Simulation summary

Within MACE-MPA-0 (machine-learned potential), Ce2SrPbO6 (R3, #146) (-1% (11-20) biaxial strain) is found to have an average volume per atom of 17 A^3/atom.

Within MACE-MPA-0 (machine-learned potential), Ni4AgCuSn2 (R-3m, #166) (-1.5% (10-10) biaxial strain) is found to have an average volume per atom of 14 A^3/atom.

Within PBE, ordered K0.6Na0.4Cl (Immm, #71) (-0.5% uniaxial strain parallel to [010]) is found to have an average volume per atom of 29 A^3/atom.

Within PBEsol, Cs3BiSbI9 (P3m1, #156) is found to have an average volume per atom of 46 A^3/atom.

Mg2Cd4ZnS7 (R-3m, #166) was studied in PET-OMAD-S (machine-learned potential), where its average volume per atom equals 18 A^3/atom.

CSiO4 (P6_3, #173) was studied in PBEsol, where its average volume per atom equals 12 A^3/atom.

Within LDA, γ-TiCu (P4/nmm) is found to have an average volume per atom of 13 A^3/atom. Experiment gives it a volume of 14.22 Å³/atom (diffraction).

Within r2SCAN, TiMoGe2 (P-6m2, #187) (+2.4% (0001) biaxial strain) is found to have an average volume per atom of 16 A^3/atom.

SrBaZr2O6 (P4/mmm) (+1.5% uniaxial strain along [100]) was studied in PET-OMAD-S+D3(BJ) (machine-learned potential), where its average volume per atom equals 14 A^3/atom.

ordered MgSn0.5Si0.5O3 (R3, #146) was studied in MACE-MPA-0 (machine-learned potential), where its average volume per atom equals 10 A^3/atom.

rutile GeO2 was studied in PBE, where its average volume per atom equals 10 A^3/atom. Experiment gives GeO2 (P42/mnm) a volume of 9.26 Å³/atom (diffraction).

Within PET-OMat-S (machine-learned potential), AgLiH2O2 (Pm) (at 12 GPa) is found to have an average volume per atom of 9 A^3/atom.

Cs3InI3Br3 (R3m, #160) (external pressure of 1 GPa) was studied in PBEsol, where its average volume per atom equals 44 A^3/atom.

Within LDA, L12 Ag3Au is found to have an average volume per atom of 16 A^3/atom.

Within PET-MAD-S 1.6+D3(BJ) (machine-learned potential), BaSnO3 (Imma, #74) (+0.8% uniaxial strain parallel to [001]) (remark: doubtful) is found to have an average volume per atom of 14 A^3/atom. Experiment gives unstrained BaSnO3 (Pm-3m) a volume of 13.87 Å³/atom (diffraction).

Within PBEsol, KO4Cl (F-43m, #216) (external pressure of 4.5 GPa) is found to have an average volume per atom of 15 A^3/atom. As measured, KO4Cl (F-43m) at ambient pressure has a volume of 17.37 Å³/atom (diffraction).

rock-salt KF was studied in r2SCAN, where its average volume per atom equals 19 A^3/atom. In experiments on it, the volume is 19.11 Å³/atom (diffraction).

Within WC, V3S4 (P6_3/m, #176) (+1.6% uniaxial strain parallel to [11-20]) is found to have an average volume per atom of 16 A^3/atom. Experiment gives unstrained V3S4 (P63/m) a volume of 16.89 Å³/atom (100 K, diffraction).

Within PET-OMat-S (machine-learned potential), CoPt2Cu2 (R3m, #160) (-3% uniaxial strain parallel to [11-20]) is found to have an average volume per atom of 13 A^3/atom.

Within SevenNet-l3i5 (machine-learned potential), HfSnSi2O8 (I-4m2, #119) is found to have an average volume per atom of 11 A^3/atom.

Within PBE, ordered SnS0.5Te0.5 (Pm, #6) is found to have an average volume per atom of 31 A^3/atom.

Zn2SSe (P-4m2) (+0.75% biaxial strain in the (001) plane) was studied in rVV10, where its average volume per atom equals 22 A^3/atom.

Pd2CuSb (P-6m2, #187) was studied in PW91, where its average volume per atom equals 19 A^3/atom.

Pr2CuS4 (I4/mmm, #139) was studied in PBEsol, where its average volume per atom equals 20 A^3/atom.

Ta3Re7 (P3m1, #156) was studied in MACE-MPA-0 (machine-learned potential), where its average volume per atom equals 16 A^3/atom.

Within PBEsol, ordered Al0.8In0.2N (R-3m, #166) is found to have an average volume per atom of 9 A^3/atom.

Ga2NP (Cm, #8) was studied in PBE+D3(BJ), where its average volume per atom equals 16 A^3/atom.

Sn7C (P-43m, #215) was studied in GFN1-xTB (tight binding), where its average volume per atom equals 28 A^3/atom.

Within PET-OMat-S (machine-learned potential), ZrPd5 (F-43m, #216) is found to have an average volume per atom of 17 A^3/atom.

3R-TaS2 (external pressure of 2 GPa) was studied in r2SCAN+rVV10, where its average volume per atom equals 19 A^3/atom. As measured, TaS2 (Fmm2) at ambient pressure has a volume of 35.06 Å³/atom (diffraction).

Within BLYP, double perovskite Ba2ScNbO6 (Fm-3m, #225) is found to have an average volume per atom of 15 A^3/atom.

Within PET-OMAD-S+D3(BJ) (machine-learned potential), HfSiO4 (I4_1md, #109) (external pressure of 10 GPa) is found to have an average volume per atom of 10 A^3/atom. Experiment gives HfSiO4 (I41/amd) at ambient pressure a volume of 10.73 Å³/atom (diffraction).